First-principles data

r2SCAN predicts that a (11-20)-oriented Ag1 Ni1 Pt2 surface (R-3m, rhombohedral) (6.8 Å thick film) has an average nearest-neighbor distance of 2.590 Å, an extent of the slab's atomic coordinates along the surface normal of 5.810 Å and a minimum nearest-neighbour distance of 2.488 Å.
HSE06 gives the Ta_Hf defect in ordered Hf₀.₅Ti₀.₅NiGe₂ (P4mm, tetragonal) (1-in-4 replacement) an average DOS within approximately ±0.4 eV of the Fermi level of 0.471 states/eV per atom.
optB88-vdW gives a (11-20)-oriented C1 Mo1 V1 surface (P3m1, trigonal) (7.4 Å thick film) an E_vac − EF of 3.84 eV.
MS2 predicts that MgNiO3 (R-3) (remark: doubtful: it includes the strain energy of another functional's geometry) has a formation energy per atom of -1.70 eV atom⁻¹.
r2SCAN predicts that Cu1 Rh2 Zr1 (P4/mmm, tetragonal) has an a-axis lattice constant of 4.012 Å and a c lattice constant of 3.667 Å.
r2SCAN predicts that Bi1 Li2 Sb1 Te4 (P2/m, monoclinic) has an a-axis lattice constant of 7.540 Å, a b lattice parameter of 4.364 Å and a c lattice constant of 7.557 Å.
PBEsol predicts that a (0001)-oriented Ni1 Rh4 surface (R-3m, rhombohedral) (10.7 Å thick film) has an E_vac − EF of 5.32 eV.
HSE12s gives a (010)-oriented Ba2 O4 Si1 surface (P2₁/m, monoclinic) (5.7 Å thick film) a computed electronic band gap of 4.58 eV.
PBEsol predicts that the neutral Ge_Ni defect (site 2 of 3) in Ge8 Ni3 Pd2 Ru3 (Pm, monoclinic) (32-atom cell, μi = μi(pure element)) has a ΔEf of 2.28 eV.
PBEsol gives the O_S defect in In2 Pd3 S2 (R-3m, rhombohedral) (1-in-8 replacement) an average DOS within approximately ±0.4 eV of the Fermi level of 0.430 states/eV per atom.
PBEsol gives Ag1 Co6 Cu1 (Pmm2, orthorhombic) a net spin moment of 1.26 μB per atom.
PBEsol predicts that Cs2 Se4 Tl1 V1 (I-42m, tetragonal) has a bulk modulus B of 17 GPa.
HSE03 gives a (101)-oriented Ba3 Mg2 surface (P4/mmm, tetragonal) (16.8 Å thick film) an average DOS within approximately ±0.2 eV of the Fermi level of 1.077 states/eV per atom.
TM predicts that the (110) surface of Mg4RhNi (P4/mmm) (8.8 Å film) (remark: doubtful: it includes the strain energy of another functional's geometry) has a surface energy of 1.48 J m-2.
HSE06 predicts that MgTe (P42/mnm) has a mean atomic volume of 35.3 Å^3/atom. When MgTe (P63mc) is measured, the volume is 33.00 Å³/atom (diffraction).
PBEsol gives Cl6 Cr2 In1 (P-31m, trigonal) a bulk modulus B of 23 GPa.
HSE06 gives a (110)-oriented H6 Ru1 Sr2 surface (Fm-3m, cubic) (10.6 Å thick film) a computed direct band gap of 3.025 eV.
PBEsol gives the neutral Oᵢ defect in C1 Cd1 Ti2 (P6₃/mmc, hexagonal) (32-atom cell, μi = μi(pure element)) a ΔEf of -3.41 eV.
PBEsol predicts that Ta substituting for Hf in HfPtGa6 (R-3m) (25% Ta) has an average DOS within approximately ±0.4 eV of the Fermi level of 0.290 states/eV per atom.
r2SCAN gives a (100)-oriented S1 Sb4 Sc5 surface (I4/mmm, tetragonal) (6.0 Å thick film) an E_vac − EF of 3.96 eV.
r²SCAN+SOC gives a (101)-oriented Br4 Cl2 Cs2 Po1 surface (I4/mmm, tetragonal) (12.5 Å thick film) an ionization potential of 6.55 eV.
r²SCAN+rVV10 gives CdI2-type TiTe₂ an average DOS within approximately ±0.4 eV of the Fermi level of 0.475 states/eV per atom.
HSE06 gives a neutral Cr-on-P antisite in LaCrP2O8 (P-3) (36-atom cell) (remark: doubtful) a computed largest energy gap near the Fermi level of 2.437 eV.
HSE12s predicts that the W_Nb defect in C4 Nb1 Ta4 Ti3 (P3m1, trigonal) (1-in-4 replacement) has an average DOS within approximately ±0.4 eV of the Fermi level of 0.445 states/eV per atom.